Computed values

Within GFN1-xTB (tight binding), ordered AlAs0.5P0.5 (space group #156) (+3% isotropic strain within the (10-10) plane) (remark: without LO-TO splitting) is found to have a highest-frequency Γ mode without LO–TO splitting of 367 cm-1.
LuSbO4 (space group P21212) was studied in PW91 (remark: doubtful: it relaxed to a cell whose proportions differ from the given one's by over 8%; without LO-TO splitting), where its highest-frequency Γ mode without LO–TO splitting equals 646 cm-1.
Within DFT (LDA), AlCo2Ti (space group #123) (under uniaxial strain of -0.8% in the [001] direction) (remark: without LO-TO splitting) is found to have a highest-frequency Γ mode without LO–TO splitting of 420 cm-1.
ordered Sn0.5Ge0.5S0.5Te0.5 (space group #160) (-1.2% isotropic strain within the (0001) plane) was studied in CHGNet 0.3.0 (machine-learned potential) (remark: without LO-TO splitting), where its highest-frequency Γ mode without LO–TO splitting equals 173 cm-1.
Within SevenNet-l3i5 (machine-learned potential), Fe3CoB4 (space group Pm) (remark: without LO-TO splitting) is found to have a highest-frequency Γ mode without LO–TO splitting of 628 cm-1.
Within DFT-PBEsol, AlAgSeS (space group #24) (-1% isotropic strain within the (001) plane) (remark: without LO-TO splitting) is found to have a highest-frequency Γ mode without LO–TO splitting of 422 cm-1.
Within DFT-PBEsol, ordered Si0.5Sn0.5 (space group #51) (-1.6% isotropic strain within the (001) plane) (remark: without LO-TO splitting) is found to have a highest-frequency Γ mode without LO–TO splitting of 426 cm-1.
HfIr3 (space group Pm-3m) was studied in DFT-PBE (remark: without LO-TO splitting), where its highest-frequency Γ mode without LO–TO splitting equals 171 cm-1.
Within rev-vdW-DF2, HfSSe (space group #156) (-1.2% isotropic strain within the (0001) plane) (remark: without LO-TO splitting) is found to have a highest-frequency Γ mode without LO–TO splitting of 303 cm-1.
Within MACE-MPA-0 (machine-learned potential), CZTSe (space group #121) (under 2 GPa) (remark: without LO-TO splitting) is found to have a highest-frequency Γ mode without LO–TO splitting of 221 cm-1. In experiments on Cu2ZnSnSe4 (I-4) at ambient pressure, the highest zone-centre phonon is 236 cm⁻¹ (powder, Raman).
Fe4Co5Ni (space group Cmmm) was studied in EAM (force field) (remark: without LO-TO splitting), where its highest-frequency Γ mode without LO–TO splitting equals 321 cm-1.
ZrSi5C6 (space group P3m1) was studied in PET-OMat-S (machine-learned potential) (remark: without LO-TO splitting), where its highest-frequency Γ mode without LO–TO splitting equals 878 cm-1.
AlBNP (space group #187) was studied in PET-MAD-S 1.6+D3(BJ) (machine-learned potential) (remark: without LO-TO splitting), where its highest-frequency Γ mode without LO–TO splitting equals 1032 cm-1.
In2Cu (space group #225) (keeping the AuIn2 lattice) was studied in AM05 (remark: without LO-TO splitting), where its highest-frequency Γ mode without LO–TO splitting equals 124 cm-1.
Within DFT-PBEsol, CaCl2-type calcium bromide (space group #58) (+1.2% isotropic strain within the (100) plane) (remark: without LO-TO splitting) is found to have a highest-frequency Γ mode without LO–TO splitting of 204 cm-1.
NbTi2CN2 (space group #44) was studied in PET-MAD-S 1.6 (machine-learned potential) (remark: without LO-TO splitting), where its highest-frequency Γ mode without LO–TO splitting equals 623 cm-1.